MnAl6 in Cmcm by DFT-r2SCAN -> net magnetic moment μ 0.00 μ_B/atom
Pd3Zn4 in I4/mmm, no. 139 by the RPA on formation and cohesion (on PBEsol's orbitals) -> ΔEf^RPA -0.54 eV/atom, RPA atomization energy per atom 2.67 eV/atom
Cs2LiAlSb2 in Ibam, no. 72, gap: HSE06, wavelength: 589, thickness: 500 by r2SCAN+rVV10 with independent particles and HSE06's gap -> ε∞ (IPA) 7.45
KLaCo4As4 in P4/mmm by DFT-r2SCAN -> crystal density 6.31 g cm⁻³, energy above the convex hull of competing phases 59 meV per atom, E_coh per atom 4.05 eV/atom, total DOS at the Fermi energy 0.39 per eV per atom
Zn4TlAs3 in Amm2 by DFT-r2SCAN -> crystal density 6.64 g cm⁻³, energy above the convex hull of competing phases 19 meV per atom, E_coh per atom 2.25 eV/atom
HeFe2F6 in Fm-3m, no. 225 by DFT-HSE06 -> largest local moment 4.12 μB, saturation magnetic polarisation Js 0.00 T, energy change from FM to the most stable non-FM ordering -155 meV per magnetic atom
Rb2NpF8 in I4/mmm, no. 139 by DFT-r2SCAN -> crystal density 3.85 g cm⁻³, energy above the convex hull of competing phases -25 meV per atom, E_coh per atom 4.37 eV/atom
K2V(BO3)2 in R-3m, no. 166 by DFT-HSE06 -> computed lowest direct bandgap 2.96 eV
TbCuZn in Pnma by DFT-PBE (remark: 4f levels left out) -> computed energy gap 0.00 eV
Rh3TlPbS2 in R-3m by DFT-r2SCAN -> formation energy -0.44 eV/atom
Cs5AuSeI2 in P4/nmm, no. 129 by r2SCAN+rVV10 -> formation energy -1.27 eV/atom
RbGeH3 in Pnma, no. 62 by G0W0 with the Bethe-Salpeter equation (from r2SCAN) -> computed optical band gap (G0W0-BSE) 3.97 eV, lowest direct excitonic transition energy from G₀W₀ and the Bethe–Salpeter equation 3.97 eV, computed electron–hole binding energy counted in the optical gap E_opt 0.65 eV
AlAsO4 in F-43m, no. 216 by DFT-PBE -> cell volume per atom 20.4 A^3/atom; vs measured: AlAsO4 (P3121): volume 13.61 Å³/atom (173 K, diffraction)
Ba2GdBiO6 in R-3, no. 148 by DFT-r2SCAN -> O2 release energy 3.83 eV per molecule, first-step weight loss due to O2 release 2.2 %
K2ClF in R-3m, no. 166 by DD-r2SCANH -> computed energy gap 9.10 eV
MnSeO3 in P2_1/c, no. 14 by r2SCAN+U -> net magnetic moment μ 0.00 μ_B/atom